First-principles data

LiLu2ZnIn2 (P-6m2)
functional: PET-OMat-S (machine-learned potential)
remark: without LO-TO splitting
highest zone-center phonon frequency: 386 cm⁻¹

RbBiF6 (R-3)
functional: PBEsol
remark: without LO-TO splitting
highest zone-center phonon frequency: 535 cm⁻¹

VWS4, free-standing 2D crystal, +2.4% in-plane biaxial strain
functional: PBEsol
remark: without LO-TO splitting
highest zone-center phonon frequency: 404 cm⁻¹

AlAgS2 (P3m1), uniaxially strained by +1% along [1-100]
functional: PBEsol
remark: without LO-TO splitting
highest zone-center phonon frequency: 442 cm⁻¹

NbP (I41md), at 7.5 GPa
functional: PBE
remark: without LO-TO splitting
highest zone-center phonon frequency: 399 cm⁻¹
lab value: NbP (non-centrosymmetric body-centred tetragonal (NbAs type), I41md) at ambient pressure: highest zone-centre phonon = 389.2 cm⁻¹ (single crystal, 300 K, polarized micro-Raman)

ordered CoNiGe0.75Si1.25 (Pm)
functional: MACE-MPA-0 (machine-learned potential)
remark: without LO-TO splitting
highest zone-center phonon frequency: 367 cm⁻¹

ordered Sr0.5Ca0.5ZrO3 (Imm2), at 20 GPa
functional: LDA
remark: without LO-TO splitting
highest zone-center phonon frequency: 893 cm⁻¹

ordered Mg0.5Zn0.5O (P-6m2)
functional: PBEsol
remark: without LO-TO splitting
highest zone-center phonon frequency: 507 cm⁻¹

TiWSi2 (Pmm2)
functional: LDA
remark: without LO-TO splitting
highest zone-center phonon frequency: 441 cm⁻¹

L12 FePd3 (Pm-3m)
functional: PET-OMat-S (machine-learned potential)
remark: without LO-TO splitting
highest zone-center phonon frequency: 207 cm⁻¹

ordered Ge1.5Si1.5N4 (C2)
functional: PET-OMat-S (machine-learned potential)
remark: without LO-TO splitting
highest zone-center phonon frequency: 893 cm⁻¹

Sn2AgInO6 (I-42m)
functional: SevenNet-0 (machine-learned potential)
remark: without LO-TO splitting
highest zone-center phonon frequency: 753 cm⁻¹

In3As2Sb (I-4m2)
functional: PBEsol
remark: without LO-TO splitting
highest zone-center phonon frequency: 203 cm⁻¹

Zr2SiO3 (P-6m2)
functional: MACE-MPA-0 (machine-learned potential)
remark: doubtful: it relaxed to a cell whose proportions differ from the given one's by over 8%; without LO-TO splitting
highest zone-center phonon frequency: 460 cm⁻¹

cubic MgRbF3
functional: PBE
remark: without LO-TO splitting
highest zone-center phonon frequency: 362 cm⁻¹

NiAs-type NiS, uniaxially strained by -1% along [1-100]
functional: LDA
remark: without LO-TO splitting
highest zone-center phonon frequency: 309 cm⁻¹
lab value: unstrained NiS (R3m): highest zone-centre phonon = 370 cm⁻¹ (Raman)